Simulation summary

V$_{3}$Co in Pm-3n, #223 by r2SCAN -> direction-averaged coefficient of linear thermal expansion (CLTE) at 300 K 6.7 ×10⁻⁶ K⁻¹, mean α$_{L}$ (300–1000 K) 7.4 ×10⁻⁶ K⁻¹, fully quasi-harmonic thermal expansion coefficient at 300 K 6.9 ×10⁻⁶ K⁻¹, thermal expansivity due to electrons 0.1 ×10⁻⁶ K⁻¹, Grüneisen parameter γ at 300 K 1.46, rate of pressure rise with temperature at constant volume at 300 K 4.5 MPa/K
barium tetragermanate-type BaSi$_{4}$O$_{9}$ in P321, #150 by r2SCAN -> direction-averaged coefficient of linear thermal expansion (CLTE) at 300 K 4.7 ×10⁻⁶ K⁻¹, mean α$_{L}$ (300–1000 K) 6.1 ×10⁻⁶ K⁻¹, fully quasi-harmonic thermal expansion coefficient at 300 K 4.7 ×10⁻⁶ K⁻¹, Grüneisen parameter γ at 300 K 0.77, rate of pressure rise with temperature at constant volume at 300 K 1.7 MPa/K, relative volume increase due to zero-point motion 0.69 % of volume
eta-AuSn$_{4}$ in Ccce, #68 by r2SCAN -> direction-averaged coefficient of linear thermal expansion (CLTE) at 300 K 19.9 ×10⁻⁶ K⁻¹, fully quasi-harmonic thermal expansion coefficient at 300 K 24.0 ×10⁻⁶ K⁻¹, thermal expansivity due to electrons 0.2 ×10⁻⁶ K⁻¹, Grüneisen parameter γ at 300 K 2.21, rate of pressure rise with temperature at constant volume at 300 K 3.6 MPa/K, relative volume increase due to zero-point motion 0.37 % of volume; vs experiment: linear thermal expansion coefficient = 19.7 10⁻⁶/K (298 K, Bond X-ray diffractometry)
Cu4TiS4 in I-42m by r2SCAN -> direction-averaged coefficient of linear thermal expansion (CLTE) at 300 K 12.8 ×10⁻⁶ K⁻¹, mean α$_{L}$ (300–1000 K) 13.7 ×10⁻⁶ K⁻¹, fully quasi-harmonic thermal expansion coefficient at 300 K 13.9 ×10⁻⁶ K⁻¹, Grüneisen parameter γ at 300 K 1.43, rate of pressure rise with temperature at constant volume at 300 K 3.1 MPa/K, relative volume increase due to zero-point motion 0.65 % of volume
Ag$_{2}$AlBSe$_{4}$ in I-4, #82 by r2SCAN -> direction-averaged coefficient of linear thermal expansion (CLTE) at 300 K 7.7 ×10⁻⁶ K⁻¹, fully quasi-harmonic thermal expansion coefficient at 300 K 8.0 ×10⁻⁶ K⁻¹, Grüneisen parameter γ at 300 K 0.91, rate of pressure rise with temperature at constant volume at 300 K 1.5 MPa/K, relative volume increase due to zero-point motion 0.50 % of volume, mean atomic volume V$_{at}$ (T = 300 K) 22.05 Å^3/atom
CoNi4 in R-3m by r2SCAN -> direction-averaged coefficient of linear thermal expansion (CLTE) at 300 K 11.4 ×10⁻⁶ K⁻¹, mean α$_{L}$ (300–1000 K) 12.2 ×10⁻⁶ K⁻¹, fully quasi-harmonic thermal expansion coefficient at 300 K 12.1 ×10⁻⁶ K⁻¹, thermal expansivity due to electrons 0.1 ×10⁻⁶ K⁻¹, Grüneisen parameter γ at 300 K 1.96, rate of pressure rise with temperature at constant volume at 300 K 7.3 MPa/K
zinc-blende gallium nitride by r2SCAN -> direction-averaged coefficient of linear thermal expansion (CLTE) at 300 K 3.8 ×10⁻⁶ K⁻¹, mean α$_{L}$ (300–1000 K) 5.4 ×10⁻⁶ K⁻¹, fully quasi-harmonic thermal expansion coefficient at 300 K 3.9 ×10⁻⁶ K⁻¹, Grüneisen parameter γ at 300 K 0.87, rate of pressure rise with temperature at constant volume at 300 K 2.2 MPa/K, relative volume increase due to zero-point motion 0.69 % of volume; vs experiment: GaN (hexagonal, P63mc): linear thermal expansion coefficient = 5.59 10⁻⁶/K
Bi$_{12}$NbO$_{20}$ in I23, #197 by r2SCAN -> direction-averaged coefficient of linear thermal expansion (CLTE) at 300 K 14.4 ×10⁻⁶ K⁻¹, mean α$_{L}$ (300–1000 K) 15.3 ×10⁻⁶ K⁻¹, fully quasi-harmonic thermal expansion coefficient at 300 K 15.7 ×10⁻⁶ K⁻¹, thermal expansivity due to electrons 0.1 ×10⁻⁶ K⁻¹, Grüneisen parameter γ at 300 K 1.07, rate of pressure rise with temperature at constant volume at 300 K 2.3 MPa/K
BeSiAsP in Cc, #9 by r2SCAN -> direction-averaged coefficient of linear thermal expansion (CLTE) at 300 K 5.0 ×10⁻⁶ K⁻¹, mean α$_{L}$ (300–1000 K) 6.5 ×10⁻⁶ K⁻¹, fully quasi-harmonic thermal expansion coefficient at 300 K 5.1 ×10⁻⁶ K⁻¹, Grüneisen parameter γ at 300 K 0.74, rate of pressure rise with temperature at constant volume at 300 K 1.3 MPa/K, relative volume increase due to zero-point motion 0.70 % of volume
ε-Fe2N-type ditungsten carbide by r2SCAN -> direction-averaged coefficient of linear thermal expansion (CLTE) at 300 K 5.5 ×10⁻⁶ K⁻¹, mean α$_{L}$ (300–1000 K) 6.3 ×10⁻⁶ K⁻¹, fully quasi-harmonic thermal expansion coefficient at 300 K 5.7 ×10⁻⁶ K⁻¹, thermal expansivity due to electrons 0.1 ×10⁻⁶ K⁻¹, Grüneisen parameter γ at 300 K 2.13, rate of pressure rise with temperature at constant volume at 300 K 5.7 MPa/K; vs experiment: W2C (phase not stated): linear thermal expansion coefficient = 3.84 10⁻⁶/K (273 to 1473 K)
calcium cyanate in R3c, #161 by r2SCAN -> direction-averaged coefficient of linear thermal expansion (CLTE) at 300 K 13.6 ×10⁻⁶ K⁻¹, fully quasi-harmonic thermal expansion coefficient at 300 K 15.2 ×10⁻⁶ K⁻¹, Grüneisen parameter γ at 300 K 1.22, rate of pressure rise with temperature at constant volume at 300 K 2.5 MPa/K, relative volume increase due to zero-point motion 0.97 % of volume, mean atomic volume V$_{at}$ (T = 300 K) 11.18 Å^3/atom
BaMgGe in P4/nmm, #129 by r2SCAN -> direction-averaged coefficient of linear thermal expansion (CLTE) at 300 K 16.4 ×10⁻⁶ K⁻¹, mean α$_{L}$ (300–1000 K) 16.8 ×10⁻⁶ K⁻¹, fully quasi-harmonic thermal expansion coefficient at 300 K 17.6 ×10⁻⁶ K⁻¹, Grüneisen parameter γ at 300 K 1.22, rate of pressure rise with temperature at constant volume at 300 K 1.7 MPa/K, relative volume increase due to zero-point motion 0.48 % of volume
SrAl$_{2}$Ge$_{2}$ in P-3m1, #164 by r2SCAN -> direction-averaged coefficient of linear thermal expansion (CLTE) at 300 K 11.8 ×10⁻⁶ K⁻¹, mean α$_{L}$ (300–1000 K) 12.5 ×10⁻⁶ K⁻¹, fully quasi-harmonic thermal expansion coefficient at 300 K 12.4 ×10⁻⁶ K⁻¹, Grüneisen parameter γ at 300 K 1.28, rate of pressure rise with temperature at constant volume at 300 K 2.1 MPa/K, relative volume increase due to zero-point motion 0.52 % of volume
Ni2MnAl in Fm-3m by r2SCAN -> direction-averaged coefficient of linear thermal expansion (CLTE) at 300 K 9.9 ×10⁻⁶ K⁻¹, mean α$_{L}$ (300–1000 K) 10.8 ×10⁻⁶ K⁻¹, fully quasi-harmonic thermal expansion coefficient at 300 K 10.3 ×10⁻⁶ K⁻¹, thermal expansivity due to electrons 0.1 ×10⁻⁶ K⁻¹, Grüneisen parameter γ at 300 K 1.50, rate of pressure rise with temperature at constant volume at 300 K 4.8 MPa/K
BiNiSe in P2$_{1}$3, #198 by r2SCAN -> direction-averaged coefficient of linear thermal expansion (CLTE) at 300 K 12.3 ×10⁻⁶ K⁻¹, mean α$_{L}$ (300–1000 K) 12.9 ×10⁻⁶ K⁻¹, fully quasi-harmonic thermal expansion coefficient at 300 K 13.2 ×10⁻⁶ K⁻¹, thermal expansivity due to electrons 0.1 ×10⁻⁶ K⁻¹, Grüneisen parameter γ at 300 K 1.62, rate of pressure rise with temperature at constant volume at 300 K 3.3 MPa/K
B31 nickel monosilicide by r2SCAN -> direction-averaged coefficient of linear thermal expansion (CLTE) at 300 K 9.6 ×10⁻⁶ K⁻¹, fully quasi-harmonic thermal expansion coefficient at 300 K 10.0 ×10⁻⁶ K⁻¹, thermal expansivity due to electrons 0.1 ×10⁻⁶ K⁻¹, Grüneisen parameter γ at 300 K 1.66, rate of pressure rise with temperature at constant volume at 300 K 5.0 MPa/K, relative volume increase due to zero-point motion 0.63 % of volume; vs experiment: NiSi (Pnma): linear thermal expansion coefficient = 12 10⁻⁶/K (approximate average for polycrystalline thin film)